Simulation summary

PbSn4Te5 (space group I4/mmm) / RPBE / volume per atom 35.1 A^3/atom
ordered CoSi0.25Ge0.75 (space group R3, No. 146) / vdW-DF-cx / volume per atom 11.8 A^3/atom
rutile vanadium dioxide (space group P42/mnm, No. 136) / PBE / volume per atom 10.0 A^3/atom; vs experiment: volume 9.77 Å³/atom (diffraction)
skippenite (Bi2Se2Te) / LDA / volume per atom 29.0 A^3/atom; vs experiment: volume 29.43 Å³/atom (diffraction)
Co5 Ge2 Ru2 Si2 (space group P3m1, No. 156) / PBEsol / volume per atom 12.4 A^3/atom
Cs2Pb2Br5Cl (space group I4/mmm) / PBEsol / volume per atom 39.6 A^3/atom
TiAs (space group P63/mmc) / PBEsol / volume per atom 16.8 A^3/atom
NiCu intermetallic (space group P4/nmm, No. 129) / PBEsol / volume per atom 10.8 A^3/atom